Simulation summary

Formula	Symmetry	System	Method	Remark	Result	experiment
YScV2Si4S4	I4mm	+2.4% biaxial strain in the (001) plane	DFT (PBEsol)	-	mean atomic volume 16.1 Å3/atom	-
TaSi₄C₂Ge₃	R3m	-	DFT (r2SCAN)	-	DOS near E_F (about ±0.2 eV) 0.326 states/eV per atom	-
Ba₆SiGeO₁₀	I4̄2m	-	DFT (PBEsol)	-	formation enthalpy -2.76 eV/atom	-
HfCoSi₂	Pmmm	-	DFT (r2SCAN)	-	mean atomic volume 13.7 Å3/atom	-
GeSi₅N₈	I4̄	+2% biaxial strain parallel to (110)	PET-OMAD-S+D3(BJ) (machine-learned potential)	-	mean atomic volume 10.0 Å3/atom	-
Zr₂Ge₂SeO	P4mm	-	DFT (PBE)	-	formation enthalpy -1.16 eV/atom	-
NbFe6Ge6	P6/mmm	spins alternating (0001) planes	DFT (PBE)	-	DOS near E_F (about ±0.4 eV) 0.747 states/eV per atom; max. atomic spin moment m_s 2.055 μ_B; energy relative to the ferromagnetically initialized state -43.94 meV per Fe atom	NbFe6Ge6 (P6/mmm): ordered moment 2.05 μB (for Fe, 2 K, powder neutron diffraction)
SnSSe	C2/m	-	PBE0	-	calculated energy gap 2.01 eV	SnSSe (alloy, P-3m1): band gap 1.59 eV (nanostructure, diffuse reflectance)
MgCu₂HfTe₄	I4̄	-	DFT (PBE)	-	mean atomic volume 30.5 Å3/atom	-
GaAlN₂	P3m1	-	DFT (LDA)	-	mean atomic volume 10.7 Å3/atom	-
SrMg₂Bi₂	P3̄m1	-	HSE06@PBE	-	calculated smallest direct gap 1.034 eV	-
Al2PN	P-4m2	-	DFT (PBE)	-	ρ 2.729 g cm⁻³; mean distance to the closest neighbouring atom 2.074 Å; unit-cell edge length a 3.500 Å; length of lattice vector c 4.914 Å; ⟨d⟩ from the Al site to its 4 NNs 2.149 Å	-
RbBiO₂	R3̄m	-	MACE-MPA-0 (machine-learned potential)	-	Voigt–Reuss–Hill shear modulus 34.43 GPa; VRH Young's modulus 87.71 GPa; elastic stiffness coefficient c11 120.7 GPa; elastic stiffness coefficient c12 42.37 GPa; elastic stiffness coefficient c13 36.51 GPa; elastic stiffness coefficient c33 110.4 GPa	-
Mg₄CuO₅	I4/mmm	-	DFT (r2SCAN)	-	DOS near E_F (about ±0.2 eV) 0.298 states/eV per atom	-
HfPtSi	Pnma	+0.5% biaxial strain parallel to (001)	PET-OMat-S+D3(BJ) (machine-learned potential)	-	mean atomic volume 15.8 Å3/atom	unstrained HfPtSi (Pnma): volume 15.91 Å³/atom (diffraction)
PtBi2	P31m	-4.5% biaxial strain in the (0001) plane	DFT (r2SCAN)	doubtful	DOS near E_F (about ±0.2 eV) 0.272 states/eV per atom; strain energy E_s 38.77 meV/atom	-
SiSSe	P3m1	-	PBE+D3(BJ)	-	mean atomic volume 19.3 Å3/atom	-
LaSO	Cmce	-2.25% biaxial strain parallel to (001)	DFT (PBEsol)	-	calculated energy gap 1.42 eV	LaSO (Cmce): optical gap 2.56 eV (the onset of absorption within the sulphur pairs, at an unstated temperature, by diffuse reflectance, on a powder)
In₂TlAlSbAs₃	Cm	-	MACE-MPA-0 (machine-learned potential)	-	bulk elastic modulus 48 GPa	-
Fe₂Co₃MnNi₂	Pmmm	-	rVV10	-	net magnetization 1.68 μB per atom	-
Fe₂Pt₃Ni₃	P4̄m2	-3% biaxial strain parallel to (001)	DFT (PBEsol)	-	mean atomic volume 12.2 Å3/atom	-
Sr2FeTaO6	P4/mmm	+0.5% uniaxial strain along [100]	DFT (PBEsol)	-	DOS near E_F (about ±0.2 eV) 0.273 states/eV per atom; spin polarization ratio near the Fermi energy -43.67 %; max. atomic spin moment m_s 3.111 μ_B; strain energy E_s 0.284 meV/atom; σ (uniaxial, tension positive) 1.548 GPa	-
α-SnO	P4/nmm	-	DFT (LDA)	-	DOS near E_F (about ±0.2 eV) 0.071 states/eV per atom; Voigt–Reuss–Hill shear modulus 31.86 GPa; VRH Young's modulus 77.76 GPa; elastic stiffness coefficient c11 107.5 GPa; elastic stiffness coefficient c12 88.91 GPa; elastic stiffness coefficient c13 13.73 GPa	-
Sr₂ZrHfO₆	P4mm	-	DFT (PBEsol)	-	ρ 6.406 g cm⁻³; mean distance to the closest neighbouring atom 2.165 Å; unit-cell edge length a 4.107 Å; length of lattice vector c 8.314 Å; shortest Zr nearest-neighbor distance 2.020 Å	-